Simulation summary

Crystal & Space group & Case & Method & Remark & Result & experiment \\
\hline
tetragonal Cd5S4Se & #119 & - & RPBE & - & ΔHf -0.64 eV atom⁻¹ & - \\
hexagonal vanadium tantalum nitride (VTa2N3) & #187 & - & SevenNet-0 (machine-learned potential) & - & V/N 10.5 Å³ per atom & - \\
cubic TiHfMgBaO6 & #216 & - & DFT (PBEsol) & doubtful & reciprocal of the direction-averaged inverse hole effective mass 1.337 m_0 & - \\
In2AlAs2Sb & I-4m2 & - & PW91 & without LO-TO splitting & ω_max(Γ) 322 cm-1 & - \\
Na2SiO3 & Cmc21 & - & PBEsol+D3 & - & ΔHf -2.41 eV atom⁻¹ & formation enthalpy -1518.8 kJ/mol (298 K) \\
rhombohedral chromium iron oxide (Cr3FeO6) & #146 & under biaxial strain of -2% in the (0001) plane & DFT (PBEsol) & - & net magnetization 0.20 μB/atom & - \\
trigonal indium gallium selenide (In3GaSe4) & #156 & under biaxial strain of -2% in the (0001) plane & HSE06@PBE & - & calculated band gap Eg 1.40 eV & - \\
hexagonal NiMg2 & #180 & under biaxial strain of -2.4% in the (10-10) plane & DFT (PBEsol) & - & mean density of states in a window of roughly ±0.4 eV centred on EF 0.469 states/eV per atom; strain energy Es 9.183 meV atom⁻¹; half-trace of the in-plane stress tensor (compression negative) -3.807 GPa & - \\
rhombohedral Sb2Te3 & #166 & +2% biaxial strain in (0001), no Poisson relaxation & r²SCAN+D3(BJ) & - & strain energy Es 7.412 meV atom⁻¹; half-trace of the in-plane stress tensor (compression negative) 1.777 GPa & - \\
spinel Cr2CoO4 & #227 & - & DFT (PBEsol) & - & ΔHf -1.65 eV atom⁻¹ & formation enthalpy -1430 kJ/mol, or -2.12 eV/atom (298 K, thermochemical tables) \\
diamond cubic Si & - & - & DFT (r2SCAN) & - & density 2.318 g/cm³; average distance from each atom to its closest neighbor 2.356 Å; a 5.440 Å; mean bond length between the Si site and its 4 nearest neighbours 2.356 Å & density 2.33 g/cm³ (cubic, 298 K), a = 5.42 Å (298 K) \\
Ca3WO6 & P21/c & -0.8% biaxial strain in the (001) plane & DFT (PBE) & - & strain energy Es 1.467 meV atom⁻¹; half-trace of the in-plane stress tensor (compression negative) -2.031 GPa & - \\
Ti2NbCo8Cu & Pmm2 & +2% biaxial strain in the (001) plane & DFT (PBEsol) & - & V/N 11.8 Å³ per atom & - \\
hexagonal WSeTe & #187 & +3% biaxial strain in (0001), no Poisson relaxation & PBE0@PBE & - & calculated band gap Eg 1.45 eV & - \\
trigonal VBiS2Se2 & #156 & - & hybrid DFT (HSE06) & - & calculated band gap Eg 0.00 eV & - \\
orthorhombic thallium copper tantalum sulfide (TlCu2TaS4) & #40 & under biaxial strain of +1.2% in the (001) plane & CHGNet 0.3.0 (machine-learned potential) & - & strain energy Es 0.605 meV atom⁻¹; half-trace of the in-plane stress tensor (compression negative) 0.298 GPa & - \\
hexagonal CaGa2 intermetallic & #194 & - & DFT (r2SCAN) & - & V/N 21.0 Å³ per atom & - \\
orthorhombic Cu5CoSn2 intermetallic & #25 & - & MACE-MPA-0 (machine-learned potential) & - & bulk modulus B 117 GPa & - \\
monoclinic Ga3P2N & #9 & +3% uniaxial deformation along [100] & GLLB-SC & - & conduction-band effective mass 0.14 m_0 & - \\
Hf3ZrN4 & I4/mmm & -1.2% biaxial strain in the (110) plane & DFT (PBE) & - & V/N 11.6 Å³ per atom & - \\
rock-salt TaC & - & -1.5% uniaxial deformation along [111] & DFT (PBEsol) & - & a 4.435 Å; density 14.70 g/cm³; average distance from each atom to its closest neighbor 2.217 Å; shortest C nearest-neighbour distance 2.217 Å; maximum distance from C to its first-shell neighbors 2.217 Å; mean ε_trans 0.444 % & unstrained TaC (rock salt, Fm-3m): density 14800 kg/m³; unstrained TaC (rock-salt (B1), Fm-3m): a = 4.455 Å (most probable value of several determinations) \\
Ta2NbN3 & P-6m2 & - & LAK & doubtful: the pseudopotential, basis or grid may have caused an error & V/N 11.2 Å³ per atom & - \\
rhombohedral potassium lithium tantalum oxide (KLiTa2O6) & #146 & - & MACE-MPA-0 (machine-learned potential) & - & c11 152.1 GPa; c12 9.44 GPa; c13 33.23 GPa; c33 199.5 GPa; c44 -40.16 GPa & - \\
monoclinic Zn2Pb6S3Se5 & #6 & - & DFT (r2SCAN) & - & conduction-band effective mass 0.36 m_0 & - \\